Computed values

[HSE06] MoI₂ (molybdenum(II) iodide) in No. 64 (remark: it relaxed far from the starting structure): E_f = -0.51 eV per atom [expt.: formation enthalpy -105 kJ/mol]
[rVV10] Ruddlesden-Popper distrontium titanate in No. 139: E_f = -3.29 eV per atom [expt.: formation enthalpy -2288 kJ/mol (298 K, Kubaschewski's thermochemical tables)]
[HSEsol] hafnium germanide Hf₃Ge₂ in No. 127: E_f = -0.83 eV per atom
[r2SCAN] cubic Laves phase GdAl₂: modulus of elasticity in shear (isotropic) = 68.5 GPa, Young's modulus (isotropic average) = 161 GPa, isotropic Poisson's ratio = 0.172, elastic modulus C11 = 177 GPa, elastic modulus C12 = 33.8 GPa, elastic modulus C13 = 33.8 GPa [expt.: C11 169.3 GPa (4 K, measured elastic constants), C12 34.92 GPa (4 K, measured elastic constants)]
[rev-vdW-DF2] rock salt rubidium hydride: calculated bandgap = 2.83 eV [expt.: optical gap 4.91 eV (at an unstated temperature, by optical transmission)]
[HSE06] galena (lead monosulfide): elastic modulus C33 = 138 GPa, elastic modulus C44 = 21.8 GPa, elastic modulus C66 = 21.8 GPa [expt.: C44 25 GPa (single crystal)]
[r2SCAN+D3] tetragonal BaO2 in I4/mmm: static k value = 13.4 [expt.: static permittivity 10.7 (C11, at 2 MHz)]
[r2SCAN] scheelite-type sodium metaperiodate: electronic dielectric constant = 2.96
[HSE06] alpha-gallium monotelluride: calculated smallest valence-to-conduction band separation at the same k-point = 1.99 eV [expt.: band gap 1.66 eV (monoclinic layered, photoluminescence)]
[revTPSS] YAu₃ intermetallic in No. 59: lattice parameter a = 4.965 Å, unit cell dimension b = 6.068 Å, c = 5.108 Å
[PBE+D3] cubic GaMo₄S₈: atomic volume = 17.4 Å3/atom [expt.: volume 17.77 Å³/atom (diffraction)]
[revPBE] α-hexaboron monoxide: calculated bandgap = 1.83 eV
[HSE06] Ca₁₂Al₁₄O₃₃ (dodecacalcium hepta-aluminate) in No. 82: calculated bandgap = 3.24 eV [expt.: Ca12Al14O33 (I-43d): band gap 7.0 eV (stoichiometric insulating C12A7, approximate)]
[BLYP] Ce3Al in P63/mmc: E_f = -0.19 eV per atom [expt.: formation enthalpy -22 kcal/mol, or -0.239 eV/atom (298 K)]
[rVV10] BaMn2As2 in I4/mmm (remark: in its own antiferromagnetic order): net spin moment = 0.00 μB per atom
[optB88-vdW] β-strontium carbodiimide: atomic volume = 17.1 Å3/atom [expt.: volume 17.12 Å³/atom (293 K, diffraction)]
[revPBE] demicheleite-(Cl) (bismuth thiochloride) (remark: it relaxed far from the starting structure): atomic volume = 36.8 Å3/atom [expt.: volume 25.79 Å³/atom (diffraction)]
[r2SCAN] L12 Pd3Sn in Pm-3m: lattice parameter a = 4.011 Å [expt.: a = 3.967 Å (diffraction)]
[LDA] delafossite CuAlO2 in R-3m: static k value = 9.5 [expt.: static permittivity 5.5 (single crystal, along c, polarized infrared reflectance)]
[revPBE+D3] spinel LiTi₂O₄: spin contribution to the Ti magnetic moment = 0.00 Bohr magnetons
[vdW-DF2] alpha-aluminum(III) oxide in No. 167: elastic modulus C33 = 443 GPa, elastic modulus C44 = 118 GPa, elastic modulus C66 = 147 GPa [expt.: C33 497 GPa (sapphire (corundum), 298 K), C44 147.39 GPa (trigonal, single crystal, 300 K), C66 170.5 GPa (corundum, single crystal)]
[LDA] EuBiW2O9 in Pnma: E_f = -2.49 eV per atom
[HSE06] LaPO₄ (lanthanum(III) phosphate) in No. 14: elastic modulus C33 = 166 GPa, elastic modulus C44 = 47.0 GPa, elastic modulus C66 = 47.3 GPa
[r2SCAN0] rock salt potassium fluoride (remark: without LO-TO splitting): highest phonon wavenumber at q = 0 (without LO–TO splitting) = 197 cm-1 [expt.: highest zone-centre phonon 185.8 cm⁻¹]